Computed values

cubic ZnCsH<sub>3</sub> (Pm-3m) was studied in DFT (PBEsol), where its heat of formation equals -0.02 eV atom⁻¹. hexagonal V<sub>3</sub>Hf<sub>2</sub>N<sub>5</sub> (P-6m2) was studied in DFT (r2SCAN), where its heat of formation equals -1.32 eV atom⁻¹. Within SG4, monoclinic AuInSc<sub>2</sub>Se<sub>4</sub> (P2/m) is found to have a heat of formation of -0.95 eV atom⁻¹. tetragonal InV<sub>3</sub> (P4/mmm) was studied in hybrid DFT (HSE06), where its heat of formation equals -0.06 eV atom⁻¹. tetragonal LaSb (P4/mmm) was studied in DFT (PBEsol), where its heat of formation equals -1.03 eV atom⁻¹. Experiment gives LaSb (Fm-3m) a formation enthalpy of -261.1 kJ/mol (300 K, direct-reaction isoperibol calorimetry). Within DFT (r2SCAN), TiNi4Al3 (I4/mmm) is found to have a heat of formation of -0.66 eV atom⁻¹. rhombohedral BiAgTe<sub>2</sub> (R-3m) (initially R-3m) was studied in RPA@r²SCAN, where its heat of formation equals -0.15 eV atom⁻¹. Within SevenNet-l3i5 (machine-learned potential), Ba2SrBr6 (P-62m) is found to have a heat of formation of -2.29 eV atom⁻¹. Within DFT (PBEsol), InGa4PAs4 (R3m) is found to have a heat of formation of -0.28 eV atom⁻¹. Within r²SCAN+rVV10, Ni2AgCuIn2 (P-6m2) is found to have a heat of formation of 0.11 eV atom⁻¹. In2GaP2As (Immm) was studied in WC (remark: doubtful: it includes the strain energy of another functional's geometry), where its heat of formation equals -0.02 eV atom⁻¹. tetragonal Pt<sub>2</sub>YGe<sub>2</sub> (P4/nmm) was studied in DFT (r2SCAN), where its heat of formation equals -0.94 eV atom⁻¹. Within SevenNet-0 (machine-learned potential), Tl2NbO3F (I4mm) is found to have a heat of formation of -1.99 eV atom⁻¹. rhombohedral CuLaN<sub>3</sub> (R-3m) was studied in RPA@r²SCAN, where its heat of formation equals 0.48 eV atom⁻¹. orthorhombic Cu<sub>2</sub>BaSi (Pmmn) was studied in DFT (PBEsol), where its heat of formation equals -0.27 eV atom⁻¹. Within rev-vdW-DF2, trigonal Sn<sub>3</sub>ZrS<sub>5</sub>Te<sub>3</sub> (P3m1) is found to have a heat of formation of -0.56 eV atom⁻¹. tetragonal Sn<sub>3</sub>CoBa (I4mm) was studied in MS1 (remark: doubtful: it includes the strain energy of another functional's geometry), where its heat of formation equals -0.41 eV atom⁻¹. orthorhombic CuAg<sub>9</sub> (Pmmm) was studied in hybrid DFT (HSE06), where its heat of formation equals 0.02 eV atom⁻¹. Within PET-OMAD-S (machine-learned potential), cubic HgCdSe<sub>2</sub> (Fd-3m) is found to have a heat of formation of -0.28 eV atom⁻¹. RbIBr2 (R-3m) was studied in SCAN (remark: doubtful: it includes the strain energy of another functional's geometry), where its heat of formation equals -1.20 eV atom⁻¹. Within TM, Pb7Si (P-4m2) is found to have a heat of formation of 0.49 eV atom⁻¹. Within MACE-MPA-0 (machine-learned potential), zircon-type ErPO<sub>4</sub> is found to have a heat of formation of -3.24 eV atom⁻¹. When ErPO4 (I41/amd) is measured, the formation enthalpy is -1985 kJ/mol (powder, 298 K, oxide-melt drop solution calorimetry). Within WC, hexagonal InCu<sub>2</sub>Ni<sub>2</sub>Sb (P-6m2) (remark: doubtful: it includes the strain energy of another functional's geometry) is found to have a heat of formation of 0.01 eV atom⁻¹. Within SevenNet-0 (machine-learned potential), tetragonal Ru<sub>4</sub>Mn<sub>2</sub>SiGe (P4/mmm) is found to have a heat of formation of -0.39 eV atom⁻¹.